{"compound": "Cd4BeS5", "space_group": "I-4", "method": "a photodiode's simulation (drift-diffusion, with HSE06's gap and carriers and r²SCAN+rVV10's spectrum)", "remark": "for evenly absorbed light, since the calculation absorbs none", "bandwidth (BW) as a photodiode [GHz]": 10.51, "saturation current density J_sat [A/cm²]": 3550.3}
{"compound": "Sc2ZrO5", "space_group": "Pnma", "method": "r²SCAN", "κ_lat along the a axis at 300 K from the phonon Boltzmann equation in r2SCAN [W/(m K)]": 2.32, "b-axis lattice thermal conductivity at 300 K from the Boltzmann transport equation with r2SCAN [W/(m K)]": 2.78, "lattice contribution to the c-axis thermal conductivity at 300 K from Boltzmann transport theory at the r2SCAN level [W/(m K)]": 1.80, "mean free path above which phonons carry half of the heat at 300 K (Boltzmann transport, r²SCAN) [nm]": 3.1, "direction-averaged phonon thermal conductivity of the isotopically pure crystal at 300 K from the Boltzmann transport equation with r2SCAN [W/(m K)]": 2.31, "four-phonon contribution to the total scattering rate of heat-carrying phonons at 300 K (BTE, r2SCAN) [%]": 11.6}
{"compound": "Sr6PdAu2", "space_group": "Pnnm", "method": "r²SCAN", "atomic volume [Å^3/atom]": 41.0}
{"compound": "AgAlSnSe4", "space_group": "I-4", "method": "phonons at Γ and the response to a field (r²SCAN)", "AMSET input static dielectric constant ε_0": 9.6, "effective polar optical phonon energy [meV]": 22}
{"compound": "CsNaF2", "space_group": "Cmcm", "method": "r²SCAN+rVV10", "mass per unit volume [g/cc]": 4.01, "energy relative to competing phases [meV per atom]": 67, "cohesive energy [eV per atom]": 3.80}
{"compound": "Tb2MgTiO6", "space_group": "P21/c", "method": "r²SCAN", "shear elastic modulus [GPa]": 98, "elastic modulus (E) [GPa]": 249}
{"compound": "CrUO4", "space_group": "Pbcn", "method": "Boltzmann equation in r²SCAN", "coherence fraction κ_C/(κ_P + κ_C) at 300 K from r2SCAN BTE calculations [%]": 2.64, "⟨Γ/ω⟩ (phonon BTE, r2SCAN, 300 K) [%]": 0.95}
{"compound": "Ruddlesden–Popper Sr3Ti2O7", "method": "HSE", "theoretical minimum direct band gap [eV]": 3.76, "mass per unit volume [g/cc]": 5.08, "energy relative to competing phases [meV per atom]": -2}
{"compound": "1T-PdSe2", "space_group": "P-3m1", "method": "optB86b-vdW", "mass per unit volume [g/cc]": 7.37, "energy relative to competing phases [meV per atom]": -61, "density of states at the Fermi level [per eV per atom]": 0.44, "experimental value": "PdSe2 (distorted pyrite-type orthorhombic, Pbca): density = 6.77 g/cm³"}
{"compound": "Hf4PdC3", "space_group": "P63/mmc", "system": "temperature: 300", "method": "Boltzmann equation in r²SCAN", "average frequency-normalised phonon broadening at 300 K at the r2SCAN level [%]": 1.4}
{"compound": "La6UO12", "space_group": "R-3", "method": "HSE", "atomic volume [Å^3/atom]": 16.5, "experimental value": "volume = 16.62 Å³/atom (diffraction)"}
{"compound": "Zr3AlC2 MAX phase", "method": "r²SCAN", "mass per unit volume [g/cc]": 5.61, "energy relative to competing phases [meV per atom]": 18, "cohesive energy [eV per atom]": 6.84, "density of states at the Fermi level [per eV per atom]": 0.26, "experimental value": "density = 5.77 g/cm³ (theoretical density from lattice parameters)"}
{"compound": "BaSr2Y6O12", "space_group": "P-6", "system": "(11-21) surface", "method": "r²SCAN", "γ_surf [J/m²]": 1.27}
{"compound": "MgAl10O16", "space_group": "Cm", "system": "temperature: 300", "method": "r²SCAN", "r2SCAN Boltzmann-transport lattice thermal conductivity κ_l along the best-conducting direction at 300 K [W/(m K)]": 24.99, "direction-averaged phonon thermal conductivity of the isotopically pure crystal at 300 K from the Boltzmann transport equation with r2SCAN [W/(m K)]": 22.98, "four-phonon contribution to the total scattering rate of heat-carrying phonons at 300 K (BTE, r2SCAN) [%]": 2.1, "mean free path above which phonons carry half of the heat at 300 K (Boltzmann transport, r²SCAN) [nm]": 122.3, "κ_lat along the a axis at 300 K from the phonon Boltzmann equation in r2SCAN [W/(m K)]": 23.82, "b-axis lattice thermal conductivity at 300 K from the Boltzmann transport equation with r2SCAN [W/(m K)]": 24.98}
{"compound": "A-type neodymium sesquioxide", "method": "Boltzmann equation in r²SCAN", "coherence fraction κ_C/(κ_P + κ_C) at 300 K from r2SCAN BTE calculations [%]": 5.20, "κ_ph anisotropy ratio (max/min, 300 K, r2SCAN-BTE)": 1.05, "minimum principal component of κ_ph(300 K) from the BTE at the r²SCAN level [W/(m K)]": 5.21, "average frequency-normalised phonon broadening at 300 K at the r2SCAN level [%]": 3.0, "mean κ_lat at T = 300 K obtained by solving the phonon Boltzmann equation with r2SCAN force constants [W/(m K)]": 5.39}
{"compound": "CaAu6Si2", "space_group": "R-3m", "method": "Meep, on r²SCAN", "wire-grid extinction ratio (ER) at λ = 193 nm [dB]": 15.4, "TM transmittance of the wire-grid polarizer at 193 nm [%]": 26}